Computed values

According to r2SCAN, orthorhombic HfSc2N (Immm, orthorhombic) (-2.4% biaxial strain in the (001) plane) has a cell parameter a of 3.224 Å, a unit-cell parameter b of 4.273 Å, a unit-cell edge length c of 10.17 Å, a density of 6.691 g/cm3, an average nearest-neighbor distance of 2.185 Å and a d_min(N–first shell) of 2.137 Å.
As measured, SnHgCu2Te4 (I-42m) has a = 6.191 Å (tetragonal) and a density of 6.7539 g/cm³ (tetragonal, calculated from lattice parameters, X-ray diffraction). According to r2SCAN, stannite SnHgCu2Te4 has a cell parameter a of 6.258 Å, a unit-cell edge length c of 12.37 Å, a density of 6.559 g/cm3, an average nearest-neighbor distance of 2.644 Å, a d_min(Sn–first shell) of 2.810 Å and a longest Sn–neighbour distance in the first coordination sphere of 2.810 Å.
At the HSE06 level, cubic LuBa2PO6 (Fm-3m, cubic) shows a cell parameter a of 7.945 Å, a density of 7.636 g/cm3 and an average nearest-neighbor distance of 2.009 Å.
When Ta2BaO6 (hexagonal, P6/mmm) is measured, the density is 7.65 g/cm³ (experimental density). At the r2SCAN level, trigonal Ta2BaO6 (P-31m, trigonal) shows a cell parameter a of 5.361 Å, a unit-cell edge length c of 5.674 Å, a density of 6.999 g/cm3, an average nearest-neighbor distance of 2.074 Å, a d_min(Ta–first shell) of 1.992 Å and a longest Ta–neighbour distance in the first coordination sphere of 1.992 Å.
At the r2SCAN level, trigonal AlIn5P4Sb2 (P3m1, trigonal) (-0.75% uniaxial strain along [1-100]) shows a cell parameter a of 4.252 Å, a unit-cell edge length c of 21.11 Å, a density of 4.840 g/cm3, an average nearest-neighbor distance of 2.568 Å, a d_min(Al–first shell) of 2.363 Å and a longest Al–neighbour distance in the first coordination sphere of 2.547 Å.
According to r2SCAN, MgZnCd2Te4 (Cm) (+1.5% biaxial strain in the (010) plane) has a cell parameter a of 15.30 Å, a unit-cell parameter b of 4.476 Å, a unit-cell edge length c of 7.990 Å, a density of 5.082 g/cm3, an average nearest-neighbor distance of 2.753 Å and a d_min(Cd–first shell) of 2.829 Å.
At the r2SCAN level, rhombohedral Al2InSc2N5 (R-3m, rhombohedral) (at 4 GPa) shows a cell parameter a of 3.067 Å, a unit-cell edge length c of 37.69 Å, a density of 5.333 g/cm3, an average nearest-neighbor distance of 2.142 Å, a d_min(Sc–first shell) of 2.207 Å and a longest Sc–neighbour distance in the first coordination sphere of 2.207 Å.
At the HSE06 level, Pb4SnS4Se (R3m) shows a cell parameter a of 4.226 Å, a unit-cell edge length c of 51.81 Å, a density of 7.178 g/cm3 and an average nearest-neighbor distance of 2.974 Å.
Experiment gives unstrained Pd3Ti (Pm-3m) a = 3.82 Å (diffraction). At the r2SCAN level, L12 Pd3Ti (+3% uniaxial strain along [111]) shows a cell parameter a of 3.915 Å, a density of 10.17 g/cm3, an average nearest-neighbor distance of 2.734 Å, a d_min(Ti–first shell) of 2.734 Å, a longest Ti–neighbour distance in the first coordination sphere of 2.802 Å and a mean transverse normal strain of -0.681 %.
According to r2SCAN, Mg2Au2Al (C2/m) has a cell parameter a of 8.962 Å, a density of 8.324 g/cm3, an average nearest-neighbor distance of 2.673 Å and a mean bond length at the Au site for 10-fold coordination of 2.812 Å.
At the r2SCAN level, orthorhombic MoNb5 (Cmmm, orthorhombic) (-2.4% uniaxial strain along [010]) shows a cell parameter a of 4.725 Å, a unit-cell parameter b of 13.58 Å, a unit-cell edge length c of 3.281 Å, a density of 8.839 g/cm3, an average nearest-neighbor distance of 2.771 Å and a d_min(Mo–first shell) of 2.739 Å.
At the r2SCAN+D3(BJ) level, trigonal Ti2HfS6 (P-31m, trigonal) shows a cell parameter a of 6.035 Å, a unit-cell edge length c of 5.760 Å, a density of 4.265 g/cm3, an average nearest-neighbor distance of 2.441 Å, a d_min(S–first shell) of 2.432 Å and a longest S–neighbour distance in the first coordination sphere of 2.515 Å.
According to r2SCAN, monoclinic AuAg2Na3F6 (C2/m, monoclinic) (-0.8% biaxial strain in the (001) plane) has a cell parameter a of 5.572 Å, a unit-cell parameter b of 9.631 Å, a unit-cell edge length c of 6.839 Å, a density of 5.593 g/cm3, an average nearest-neighbor distance of 2.089 Å and a d_min(Ag–first shell) of 2.075 Å.
According to r2SCAN, monoclinic IrAlLi2O4 (P2/m, monoclinic) (+1% biaxial strain in the (100) plane) has a cell parameter a of 5.004 Å, a unit-cell parameter b of 2.961 Å, a unit-cell edge length c of 5.217 Å, a density of 6.806 g/cm3, an average nearest-neighbor distance of 1.996 Å and a d_min(O–first shell) of 1.887 Å.
According to r2SCAN, monoclinic Cd2CaCs2S4 (C2/m, monoclinic) (-2.4% uniaxial strain along [100]) has a cell parameter a of 15.67 Å, a unit-cell parameter b of 4.266 Å, a unit-cell edge length c of 8.159 Å, a density of 4.207 g/cm3, an average nearest-neighbor distance of 2.785 Å and a d_min(Cd–first shell) of 2.461 Å.
At the r2SCAN level, orthorhombic SnZnMg6 (Amm2, orthorhombic) (remark: doubtful: the k-mesh, or the interpolation on it, may be too coarse) shows a cell parameter a of 4.886 Å, a unit-cell parameter b of 6.620 Å and a unit-cell edge length c of 10.58 Å.
At the r2SCAN level, L12 Pd3Cr shows a cell parameter a of 3.894 Å, a density of 10.44 g/cm3, an average nearest-neighbor distance of 2.753 Å, a d_min(Pd–first shell) of 2.753 Å and a longest Pd–neighbour distance in the first coordination sphere of 2.753 Å.
According to r2SCAN, tetragonal Au8FeMnSc2 (I4/mmm, tetragonal) has a cell parameter a of 4.908 Å, a unit-cell edge length c of 17.38 Å, a density of 14.10 g/cm3 and an average nearest-neighbor distance of 2.808 Å.
As measured, Ni2V (Immm) has a = 2.559, b = 3.549, c = 7.641 Å (diffraction, on the paper's own axes). At the r2SCAN level, Pt2Mo-type Ni2V shows a cell parameter a of 2.503 Å, a unit-cell parameter b of 3.531 Å, a unit-cell edge length c of 7.537 Å, a density of 8.394 g/cm3, an average nearest-neighbor distance of 2.494 Å and a d_min(Ni–first shell) of 2.491 Å.
According to PBEsol, orthorhombic Al2BAs3 (Imm2, orthorhombic) (-0.5% biaxial strain in the (100) plane) has a cell parameter a of 3.761 Å, a unit-cell parameter b of 11.34 Å, a unit-cell edge length c of 5.432 Å, a density of 4.149 g/cm3, an average nearest-neighbor distance of 2.207 Å and a d_min(Al–first shell) of 2.418 Å.
According to r2SCAN, tetragonal IrV2Ti (P4_2/mmc, tetragonal) has a cell parameter a of 4.810 Å, a unit-cell edge length c of 4.870 Å, a density of 10.08 g/cm3 and an average nearest-neighbor distance of 2.469 Å.
According to r2SCAN, trigonal Al2Ir3Fe (P-3m1, trigonal) has a cell parameter a of 4.245 Å, a unit-cell edge length c of 5.181 Å, a density of 14.10 g/cm3, an average nearest-neighbor distance of 2.587 Å and a mean bond length at the Fe site for 8-fold coordination of 2.598 Å.
According to r2SCAN, tetragonal ordered Mg0.5Zn0.5Se (P-4m2, tetragonal) has a cell parameter a of 4.094 Å, a unit-cell edge length c of 5.828 Å, a density of 4.209 g/cm3, an average nearest-neighbor distance of 2.493 Å, a d_min(Mg–first shell) of 2.554 Å and a longest Mg–neighbour distance in the first coordination sphere of 2.554 Å.
At the HSE06 level, BaAg2SnS2Se2 (C2) (+1% biaxial strain in the (001) plane) shows a cell parameter a of 11.00 Å, a unit-cell parameter b of 7.514 Å, a unit-cell edge length c of 6.986 Å, a density of 5.221 g/cm3, an average nearest-neighbor distance of 2.576 Å and a d_min(Ag–first shell) of 2.466 Å.
Measurements on SnSe2 (P-3m1) find a = 3.811, c = 6.137 Å (powder X-ray diffraction) and a density of 6.01 g/cm³ (trigonal). At the HSE06+D3 level, 1T-SnSe2 (P-3m1, trigonal) shows a cell parameter a of 3.813 Å, a unit-cell edge length c of 6.352 Å, a density of 5.744 g/cm3, an average nearest-neighbor distance of 2.699 Å, a d_min(Sn–first shell) of 2.699 Å and a longest Sn–neighbour distance in the first coordination sphere of 2.699 Å.
According to r2SCAN, orthorhombic B3AlP3As (Amm2, orthorhombic) (at 3 GPa) has a cell parameter a of 3.364 Å, a unit-cell parameter b of 6.878 Å, a unit-cell edge length c of 9.741 Å, a density of 3.349 g/cm3, an average nearest-neighbor distance of 2.055 Å and a d_min(As–first shell) of 2.028 Å.
According to r2SCAN, hexagonal Si5C (P-6m2, hexagonal) has a cell parameter a of 3.576 Å, a unit-cell edge length c of 18.09 Å, a density of 2.527 g/cm3 and an average nearest-neighbor distance of 2.130 Å.
According to r2SCAN, orthorhombic ordered Sn0.125Si0.875 (Amm2, orthorhombic) has a cell parameter a of 3.943 Å, a unit-cell parameter b of 7.896 Å, a unit-cell edge length c of 11.17 Å, a density of 3.011 g/cm3, an average nearest-neighbor distance of 2.381 Å and a d_min(Si–first shell) of 2.334 Å.
In the lab, YCuO2 (P63/mmc) at ambient pressure shows a = 3.522, c = 11.42 Å (powder). According to r2SCAN, 2H-YCuO2 (P63/mmc) (at 5 GPa) has a cell parameter a of 3.475 Å, a unit-cell edge length c of 11.30 Å, a density of 5.182 g/cm3, an average nearest-neighbor distance of 1.914 Å, a d_min(O–first shell) of 1.800 Å and a longest O–neighbour distance in the first coordination sphere of 1.800 Å.
At the r2SCAN level, orthorhombic GaTi3 (Pmmn, orthorhombic) shows a cell parameter a of 4.626 Å, a unit-cell parameter b of 5.476 Å, a unit-cell edge length c of 5.125 Å, a density of 5.457 g/cm3 and an average nearest-neighbor distance of 2.723 Å.
At the r2SCAN+D3(BJ) level, rhombohedral In2Sb2S3Se3 (R3m, rhombohedral) (+2% biaxial strain in the (0001) plane) shows a cell parameter a of 4.013 Å, a unit-cell edge length c of 54.41 Å, a density of 5.293 g/cm3, an average nearest-neighbor distance of 2.701 Å, a d_min(Sb–first shell) of 2.670 Å and a longest Sb–neighbour distance in the first coordination sphere of 2.993 Å.
At the r2SCAN level, Li2TlAlSe4 (I-4) (-1% biaxial strain in the (001) plane) shows a cell parameter a of 5.888 Å, a unit-cell edge length c of 11.55 Å, a density of 4.656 g/cm3, an average nearest-neighbor distance of 2.465 Å, a d_min(Li–first shell) of 2.527 Å and a longest Li–neighbour distance in the first coordination sphere of 2.556 Å.